DFT results

Crystal; Space group; Theory; Remark; Result; measured
cubic Laves phase Fe₂Gd; -; revPBE+D3; -; magnetic moment per atom 1.33 Bohr magnetons per atom; saturation moment per atom 1.13 μB (MgCu2 type)
Cr₂Ca₃Si₃O₁₂; No. 230; LAK; -; K0 163 GPa; bulk modulus 155 GPa (uvarovite, powder, 298 K, Birch fit with B' fixed at 5, high-pressure X-ray diffraction)
scheelite-type SrMoO4; I41/a; vdW-DF-cx; without LO-TO splitting; maximum zone-center phonon frequency (no LO-TO splitting) 879 cm⁻¹; highest zone-centre phonon 887 cm⁻¹ (powder, Raman)
TmPO₄; No. 141; optB86b-vdW; -; volume 11.6 Å^3/atom; volume 11.62 Å³/atom (diffraction)
L12 Ni₃Si; -; rVV10; -; K0 211 GPa; -
BaTe₄O₉; No. 15; HSEsol; -; volume 16.5 Å^3/atom; volume 16.88 Å³/atom (293 K, diffraction)
alpha-IrLi₂O₃; -; MS2; without LO-TO splitting; maximum zone-center phonon frequency (no LO-TO splitting) 627 cm⁻¹; highest zone-centre phonon 640 cm⁻¹ (powder, micro-Raman)
cubic ZrBaO₃; No. 221; PBE0; -; lattice parameter a 4.192 angstrom; a = 4.19 Å